| Crystal | Symmetry | Case | Method | Remark | Result | measured |
|---|---|---|---|---|---|---|
| Ga2Te5 | I4/m | +2.4% uniaxial strain along [001], other dimensions held | DFT-PBEsol | - | E(ε) − E(0) 3.405 meV atom⁻¹; uniaxial stress (+ tensile, − compressive) 1.480 GPa | - |
| cubic GaCuIrMg | F-43m, #216 | - | DFT-r2SCAN | without LO-TO splitting | ω_max(Γ) 318 cm-1 | - |
| trigonal GaCdInF6 | P312, #149 | +3.6% biaxial strain in the (0001) plane, other dimensions held | evGW0@r2SCAN | - | calculated minimum direct energy gap 6.355 eV | - |
| tetragonal Sn4PtIr | P4/mmm, #123 | - | MACE-MPA-0 (machine-learned potential) | - | maximum zone-centre phonon frequency ω_max of the modelled cell 152.6 cm-1; mixing enthalpy with respect to Fm-3m PtSn2 and Fm-3m IrSn2 -13.95 meV atom⁻¹ | - |
| trigonal W2Ti | P-3m1, #164 | - | MS1 | - | heat of formation -0.08 eV/atom | - |
| Cd5SSe2Te2 | R3m | - | PET-OMAD-S (machine-learned potential) | - | bulk modulus K 62 GPa | - |
| Ta2SiC | R-3m | - | DFT-HSE06 | - | mean atomic volume 13.9 Å³ per atom | - |
| rhombohedral Sn2RbCsO3 | R-3m, #166 | at 4.5 GPa | DFT-r2SCAN | without LO-TO splitting | ω_max(Γ) 736 cm-1 | - |
| Mg4ZnO5 | Immm | at 8 GPa | DFT-r2SCAN | - | calculated energy band gap 4.35 eV | - |
| CaCoAuGe2 | F222 | - | DFT-r2SCAN | - | net magnetization 0.33 Bohr magnetons per atom | - |
| rhombohedral Cu4CaP2 | R-3m, #166 | +0.5% biaxial strain in the (0001) plane | DFT-HSE06 | - | mean atomic volume 15.2 Å³ per atom | - |
| monoclinic HgCd5S4Se2 | C2, #5 | - | PET-OMat-S+D3(BJ) (machine-learned potential) | - | isotropic shear modulus μ (Hill approximation) 17.99 GPa; aggregate Young's modulus Y (VRH) 44.83 GPa; maximum zone-centre phonon frequency ω_max of the modelled cell 317.3 cm-1; mixing enthalpy with respect to C2 Hg3S2Se and C2 Cd3S2Se 7.912 meV atom⁻¹; ν_VRH 0.246; longitudinal acoustic velocity (polycrystalline average) 2.904 km s⁻¹ | - |
| cubic GaPtZrLi | F-43m, #216 | - | DD-PBE0 | - | calculated energy band gap 1.62 eV | - |
| rhombohedral ordered Cd0.8Mg0.2S0.8Se0.2 | R3m, #160 | +2.4% biaxial strain in the (11-20) plane, other dimensions held | DSH | - | calculated energy band gap 2.18 eV | - |
| BaMg2P2 | Fddd | - | PET-OMat-S (machine-learned potential) | - | lattice thermal conductivity at room temperature, averaged over x, y and z 1.411 W/m·K; mean phonon thermal conductivity κph at room temperature, excluding phonon-isotope scattering 1.425 W/m·K | - |
| WC-type NbN | P-6m2 | - | DFT-PBEsol | - | DOS within ~0.2 eV of EF 0.124 states/eV per atom; orientationally averaged unscreened plasma frequency 1.685 eV; ab-plane unscreened plasma frequency 1.783 eV; directionally averaged resistivity–mean free path product 56.58 10⁻¹⁶ Ω m²; ρλ figure of merit for basal-plane transport 50.81 10⁻¹⁶ Ω m²; ρλ along the c-axis 73.22 10⁻¹⁶ Ω m² | NbN (Fm-3m): plasma energy = 8.89 eV (film, Drude-Lorentz fit to a published dielectric function), plasma energy = 7.17 eV (film, 295 K, Drude-Lorentz fit to published optical spectra) |
| trigonal Cu2LaMgP2 | P-3m1, #164 | - | N12 | doubtful: it relaxed to a cell whose proportions differ from the given one's by over 8% | DOS within ~0.2 eV of EF 0.323 states/eV per atom; isotropic shear modulus μ (Hill approximation) 54.14 GPa; aggregate Young's modulus Y (VRH) 138.5 GPa; elastic constant C11 210.1 GPa; elastic constant C12 73.08 GPa; elastic constant C13 74.24 GPa | - |
| Ge2Bi2STe4 | R3m | - | rVV10 | - | harmonic mean of the directional hole effective masses 1.540 m0; isotropic shear modulus μ (Hill approximation) 9.83 GPa; aggregate Young's modulus Y (VRH) 26.80 GPa; elastic constant C11 55.50 GPa; elastic constant C12 32.68 GPa | - |
| MgCdZnS3 | R3m | +2% uniaxial strain along [11-20], other dimensions held | DFT (LDA) | - | calculated energy band gap 1.48 eV | - |
| tetragonal ordered Ge0.125Si0.875 | I-42m, #121 | +3% biaxial strain in the (001) plane | GFN1-xTB (tight binding) | - | mean atomic volume 23.0 Å³ per atom | - |
| orthorhombic Mg2CaTe3 | Immm, #71 | - | DFT-PBEsol | - | lowest optical phonon frequency at Γ (imaginary shown as negative) 61.14 cm-1; mean electronic dielectric constant ε∞ 8.220; lattice thermal conductivity at room temperature, averaged over x, y and z 2.894 W/m·K; mean phonon thermal conductivity κph at room temperature, excluding phonon-isotope scattering 2.919 W/m·K; polarization-averaged long-wavelength refractive index 2.867 | - |
| Zr3Zn2In | P4/mmm | - | DFT-r2SCAN | - | unit-cell parameter a 3.080 Å; lattice constant c 12.34 Å; density 7.369 g/cm^3; mean nearest-neighbor separation 2.920 Å; average distance from In to its 12 nearest neighbors 3.158 Å | - |
| monoclinic Pt2SnHfSe8 | P2/m, #10 | - | HISS | - | calculated energy band gap 1.09 eV | - |
| tetragonal ordered CdS0.5Se0.25Te0.25 | I-42m, #121 | - | Stillinger-Weber (force field) | - | mean atomic volume 27.7 Å³ per atom | - |